Calculated properties

1. Ni5Pt2 (space group C2/c, No. 15): r²SCAN d(log moment)/d(log volume) 0.72, B 214 GPa
2. CeGa2Al2 (space group I4/mmm): r²SCAN DOS(EF) 0.54 per eV per atom
3. CaTiO3 (space group R-3c, No. 167): r²SCAN electric field gradient (EFG) Vzz at calcium nuclei 2.85 ×10²¹ V/m², asymmetry parameter η of the Ca EFG tensor 0.00, magnitude of the Ca quadrupole coupling constant 2.81 MHz, position of the highest-frequency peak in the calcium NQR spectrum 0.602 MHz, electric field gradient (EFG) Vzz at titanium nuclei 0.90 ×10²¹ V/m², asymmetry parameter η of the Ti EFG tensor 0.00 [observed: CaTiO3 (Pnma): field gradient asymmetry = 0.75 (for Ca, by solid-state nuclear magnetic resonance, on a powder), quadrupole coupling = 2.09 MHz (for Ca, for ⁴³Ca, by solid-state nuclear magnetic resonance, on a powder)]
4. Ir2PtZn6 (space group P6/mmm): r²SCAN reflectivity for light of wavelength 450 nm 45 %, reflectivity for light of wavelength 550 nm 53 %, reflectivity for light of wavelength 633 nm 54 %, reflectivity for light of wavelength 650 nm 55 %
5. NiGa2S4 (space group C2, No. 5): HSE computed electronic band gap 2.0 eV [observed: NiGa2S4 (P-3m1): band gap = 1.6 eV (0 K, indirect absorption edge against temperature)]
6. CaY2MgAu4 (space group R-3m, No. 166): r²SCAN resistivity × MFP, worst axis 14.5 ×10⁻¹⁶ Ω m²
7. LuHCl2 (space group P63/mmc, No. 194): r2SCAN+rVV10 ΔEf -2.0 eV per atom
8. Rb2ThO3 (space group C2/m, No. 12): r2SCAN + SOC spin-orbit-induced spin splitting in the valence band 0.00 meV, spin-splitting parameter α of the valence band 0.00 eV Å, SOC-induced conduction-band spin splitting 0.00 meV, conduction-band spin-splitting coefficient α 0.00 eV Å
9. Hf3Zn2Al (space group P4/mmm, No. 123): r²SCAN ΔEf -0.3 eV per atom
10. Y2NiGe3 (space group Pmm2): r²SCAN electric field gradient (EFG) Vzz at nickel nuclei -2.34 ×10²¹ V/m², asymmetry parameter η of the Ni EFG tensor 0.12, magnitude of the Ni quadrupole coupling constant 9.17 MHz, position of the highest-frequency peak in the nickel NQR spectrum 4.60 MHz
11. Ba3In2I8 (space group C2/m): r2SCAN+rVV10 electric field gradient (EFG) Vzz at indium nuclei -2.21 ×10²¹ V/m², asymmetry parameter η of the In EFG tensor 0.93, magnitude of the In quadrupole coupling constant 41.3 MHz, position of the highest-frequency peak in the indium NQR spectrum 6.38 MHz
12. SrAgSCl (space group R-3m, No. 166): r2SCAN+rVV10 electron band mass 0.44 m_e